## BaSiF6 [R-3m], +3% uniaxial strain along [0001]
DFT (PBEsol) results
remark: without LO-TO splitting
highest Γ-point phonon frequency: 694 cm⁻¹

## KLaTi2O6 [C2/m], ε_[010] = -1%, uniaxial
DFT (PBEsol) results
remark: without LO-TO splitting
highest Γ-point phonon frequency: 822 cm⁻¹

## LuSbTe [I4/mmm]
r2SCAN meta-GGA results
remark: without LO-TO splitting
highest Γ-point phonon frequency: 126 cm⁻¹

## ordered In0.2Al0.8N [I-4m2]
HSE06 hybrid DFT results
remark: without LO-TO splitting
highest Γ-point phonon frequency: 835 cm⁻¹

## HfNi2P2 [P-3m1]
DFT (PBEsol) results
remark: without LO-TO splitting
highest Γ-point phonon frequency: 388 cm⁻¹

## calcium difluoride [P4_2/mnm]
r2SCAN meta-GGA results
remark: without LO-TO splitting
highest Γ-point phonon frequency: 435 cm⁻¹
experiment: CaF2 (fluorite, Fm-3m): highest zone-centre phonon 320 cm⁻¹ (Raman spectroscopy)

## CaAuGaAl2 [I4mm]
PET-OMat-S (machine-learned potential) results
remark: without LO-TO splitting
highest Γ-point phonon frequency: 278 cm⁻¹

## TaMoRh6 [P-6m2]
DFT (PBEsol) results
remark: without LO-TO splitting
highest Γ-point phonon frequency: 252 cm⁻¹

## galena (lead monosulfide) [Fm-3m], uniaxial ε_[110] = +3%, ε_⊥ = 0
DFT-LDA results
remark: without LO-TO splitting
highest Γ-point phonon frequency: 92 cm⁻¹
experiment: unstrained PbS (Fm-3m): highest zone-centre phonon 65.04 cm⁻¹ (300 K, zone-centre TO phonon)

## MnGaGe [P4/nmm]
HSE06 hybrid DFT results
remark: without LO-TO splitting
highest Γ-point phonon frequency: 241 cm⁻¹

## Ta2CoIr3 [R-3m]
SevenNet-0 (machine-learned potential) results
remark: without LO-TO splitting
highest Γ-point phonon frequency: 305 cm⁻¹

## HfZr2C3 [P3m1], +1.6% (0001) biaxial strain
r2SCAN meta-GGA results
remark: without LO-TO splitting
highest Γ-point phonon frequency: 663 cm⁻¹